DFT results

HgBe3S2Te2 (space group Cm, no. 8) was studied in GGA-PBEsol, where its mean distance from the Be site to its first shell of neighbours equals 2.143 Å.
SrMg6Y (space group P4/mmm) was studied in r²SCAN, where its density of states within about 0.2 eV of the Fermi level equals 0.748 states/eV per atom.
β-MoB (space group Cmcm, no. 63) was studied in HSEsol (remark: without LO-TO splitting), where its top optical phonon equals 709 cm-1.
Within MS-B86bl, Ta2NiAl3 (space group R-3m, no. 166) is found to have an energy of formation of -0.5 eV/atom.
Within r²SCAN+rVV10, HgBr2 (space group P3m1, no. 156) (using the CdBr2 cell parameters) is found to have a mean distance to the nearest neighbour of 2.812 Å and a mean distance from the Hg site to its 6 nearest neighbours of 2.812 Å.
D022 VAl3 (+0.8% [100] uniaxial strain) was studied in r²SCAN, where its volume equals 15 Å³/atom.
Within PET-OMat-S (machine-learned potential), Co2Si (space group Fm-3m, no. 225) (under biaxial strain of +1% in the (001) plane) is found to have a volume of 12 Å³/atom. When unstrained Co2Si (Pnma) is measured, the volume is 10.89 Å³/atom (diffraction).
BaMgPH (space group P6_3mc, no. 186) (under biaxial strain of -3% in the (0001) plane) was studied in r²SCAN+D3(BJ), where its volume equals 22 Å³/atom.